At the r2SCAN level, Mn3Te4 (space group Fd-3m, No. 227) shows a largest atomic moment of 4.31 μB, a magnetisation of 0.76 T, a size of the spin polarisation at Fermi level of 100 % and a lead of parallel spins over the best other order of 6.5 meV per magnetic atom.
At the r2SCAN+rVV10 level, Tl2Pt3S4 (space group R-3m, No. 166) shows a volume of 24.3 Å³/atom.
According to r2SCAN, LiYZn2Si2 (space group P-3m1, No. 164) has an energy of formation of -0.48 eV/atom.
According to PBE, CsBa2Cr2F11 (space group I4/mmm, No. 139) has a largest atomic moment of 2.34 μB, a magnetisation of 0.00 T and a lead of parallel spins over the best other order of -18 meV per magnetic atom.
According to PBE, Ho2O2Se (space group P-3m1) has a density of 8.50 g/cm³ and an energy above competing phases of -78 meV/atom.
According to HSE06, BaPtCl6 (space group F-43m, No. 216) has a calculated least direct gap of 3.01 eV.
According to r2SCAN, NiTl7OF (space group P-3m1, No. 164) has a calculated band gap of 0.00 eV.
According to r2SCAN, Zr2Co3Os (space group R-3m, No. 166) has a net moment of 0.66 μB/atom.
At the HSE06 level, Be3PN (space group Imma, No. 74) shows a calculated band gap of 1.06 eV.
According to r2SCAN, CsLiCoS2 (space group P21/c, No. 14) has a net moment of 0.00 μB/atom.
According to r2SCAN, ZrPdAs (space group P-62m) (no spin) has a volume of 17.3 Å³/atom. Experiment gives ZrPdAs (Pmmn) a volume of 16.72 Å³/atom (diffraction).
According to HSE06, RbMn2Zn2As3 (space group P4mm, No. 99) has a largest atomic moment of 4.24 μB, a magnetisation of 0.00 T and a lead of parallel spins over the best other order of -285 meV per magnetic atom.
At the HSE06 level, HfZrCl6 (space group P31m) shows a calculated least direct gap of 1.15 eV.
At the r2SCAN+rVV10 level, cubic Cs2AgInCl6 shows a net moment of 0.00 μB/atom.
At the r2SCAN+U level, CdNiF5 (space group C2/c) shows a largest altermagnetic splitting of 0.18 eV, a mean altermagnetic splitting of 0.025 eV and a lead of the best altermagnetic order over the best other of 0.0 meV per magnetic atom.
At the DD-r2SCANH with spin-orbit coupling level, CaIn2P2 (space group P63/mmc, No. 194) shows an excess of the least direct gap over the band gap by DD-r2SCANH of 0.20 eV.